Calculated properties

[r2SCAN+U] GeVO4 in I-4, at 600 K: κL along a = 2.4 W m⁻¹ K⁻¹, κ_lat (b axis) = 2.4 W m⁻¹ K⁻¹, lattice thermal conductivity along the c axis = 1.8 W m⁻¹ K⁻¹
[r²SCAN] Sr2PdPt4Sb3 in P-4m2: size of the Pd NMR quadrupolar coupling CQ = 8.68 MHz, maximum palladium nuclear quadrupole resonance (NQR) frequency = 2.61 MHz
[r²SCAN] Co₂U in #227: position of the lowest plasmon resonance = 11.74 eV
[r2SCAN+SOC] Mn5Sn7 in I4mm: magnetocrystalline anisotropy constant = -1.21 MJ/m³, anisotropy energy E_ani = -0.39 meV per magnetic atom
[r2SCAN+rVV10] Sb(0001) bonded to Sr-terminated SrMoO₃(001) (cubic perovskite structure): metal–substrate distance = 3.12 Å
[r2SCAN+SOC] Pt₄FeCa₂Ge₃ in #115: magnetocrystalline anisotropy constant = -3.66 MJ/m³, anisotropy energy E_ani = -4.2 meV per magnetic atom
[r2SCAN+U with HSE06's shift] amorphous Al69Si23La8 oxide (remark: a learned potential made the glass): calculated Eg (Tauc) = 6.022 eV, real part of the refractive index at 633 nm = 1.658
[r²SCAN] Sn₄PtPd₃Sr₂ in #115: electric field gradient (EFG) Vzz at platinum nuclei = 5.78 ×10²¹ V/m², Pt-site field-gradient asymmetry parameter = 0.00
[r2SCAN with HSE06 band edges] NaCl-type BaO, Na_{Ba} defect, growth conditions giving the lowest defect formation energy: formation energy with the Fermi level at midgap = -0.11 eV
[r²SCAN] BaBAsO5 in P3121, at 300 K: κL along a = 1.1 W m⁻¹ K⁻¹, κ_lat (b axis) = 1.1 W m⁻¹ K⁻¹, lattice thermal conductivity along the c axis = 3.7 W m⁻¹ K⁻¹
[r²SCAN] Ir₄HfLa₂Ge₃ in #115: electric field gradient (EFG) Vzz at hafnium nuclei = 8.40 ×10²¹ V/m²
[r²SCAN] Zr6IrZn5 in Cmmm: electric field gradient (EFG) Vzz at iridium nuclei = 5.28 ×10²¹ V/m², Ir-site field-gradient asymmetry parameter = 0.99, size of the Ir NMR quadrupolar coupling CQ = 104 MHz, maximum iridium nuclear quadrupole resonance (NQR) frequency = 60.0 MHz
[HSE06+SOC] GaAs/AlP0.4375Sb0.5625 on GaAs(001) (remark: the electron barrier from the first layer into the second and hole barrier from the first layer into the second missed their lab checks): Ec(AlP₀.₄₃₇₅Sb₀.₅₆₂₅) - Ec(GaAs) = -0.077 eV, Ev(GaAs) - Ev(AlP₀.₄₃₇₅Sb₀.₅₆₂₅) = -0.151 eV
[r²SCAN] Al₄ZnPt₃Sr₂ in #115: size of the Zn NMR quadrupolar coupling CQ = 0.247 MHz, maximum zinc nuclear quadrupole resonance (NQR) frequency = 0.074 MHz
[GW (G0W0 from r2SCAN)] CoP2 in P21/c: calculated smallest direct gap = 0.80 eV, QP weight at the VBM = 0.74, CBM quasiparticle weight Z = 0.70; vs lab value: band gap 0.34 eV (powder, temperature dependence of resistivity)
[r2SCAN+SOC] Cs2CrCl5 in P4/mmm: magnetocrystalline anisotropy constant = -0.0036 MJ/m³, anisotropy energy E_ani = -0.0058 meV per magnetic atom
[r²SCAN] AuCa₂SrBa in #123, 197Au Mössbauer spectrum: Au Mössbauer ΔEQ = 0.50 mm/s, electric field gradient (EFG) Vzz at gold nuclei = 4.74 ×10²¹ V/m², Au-site field-gradient asymmetry parameter = 0.00
[r2SCAN with HSE06 band edges] baddeleyite TiO₂, F_{O} defect, 4e site at (0.44, 0.18, 0.65), most favorable growth conditions for the defect (remark: further charges may be stable): defect formation energy at the valence band maximum (q = +1) = -2.76 eV, defect formation energy at the valence band maximum (q = 0) = 0.68 eV
[r2SCAN+SOC] Ge₂As₂Te₅ in #164 (remark: The undoped crystal's own electrons and holes change the coefficient by 10 μV/K or more up to 10¹⁸ per cm³ at 300 K, up to 10¹⁹ at 600 K and up to 10²⁰ at 900 K, and the second set's often at heavier doping and lower temperature too. Those values, of which some even have their sign reversed, hang on the gap, and on giving electrons and holes the same relaxation time. r2SCAN usually makes a gap too narrow. HSE06 gives these bands a gap of 0.37 eV): undoped thermopower at 300 K with ∇T along a = -37 uV/K, undoped thermopower at 600 K with ∇T along a = -19 uV/K, undoped thermopower at 900 K with ∇T along a = -38 uV/K, thermoelectric power of the undoped crystal parallel to the c axis at 900 K = 77 uV/K
[r²SCAN] Ba₂GeSi₃O₁₀ in #4: single-axis rms displacement u_rms (Ba, 0 K) = 0.039 Å, single-axis rms displacement u_rms (Ge, 0 K) = 0.037 Å, single-axis rms displacement u_rms (Si, 0 K) = 0.043 Å, single-axis rms displacement u_rms (O, 0 K) = 0.062 Å
[r2SCAN+SOC] ZrCuSiAs in P4/nmm, electrons (remark: The undoped crystal's own electrons and holes change the coefficient by 10 μV/K or more up to 10²¹ per cm³ at 300 K, up to 10²¹ at 600 K and up to 10²¹ at 900 K, and the second set's often at heavier doping and lower temperature too. Those values hang on the overlap, and on giving electrons and holes the same relaxation time. r2SCAN can close a real gap. HSE06 gives these bands no gap): 300 K Seebeck coefficient when doped to 1e+18 carriers per cubic centimeter = -6 uV/K, 300 K Seebeck coefficient when doped to 1e+19 carriers per cubic centimeter = -6 uV/K, 300 K Seebeck coefficient when doped to 1e+20 carriers per cubic centimeter = -6 uV/K, 300 K Seebeck coefficient when doped to 1e+21 carriers per cubic centimeter = -2 uV/K
[r2SCAN+SOC] In₅PdCo₄ in #123: magnetocrystalline anisotropy constant = 0.23 MJ/m³, anisotropy energy E_ani = 0.055 meV per magnetic atom
[r2SCAN+SOC] Zn₂Ni₁₅Zr₂ in #166: anisotropy energy E_ani = 0.020 meV per magnetic atom
[r²SCAN] CuRb₂Br₃Cl in #71: average spin moment per Cu atom including induced moments = 0.96 Bohr magnetons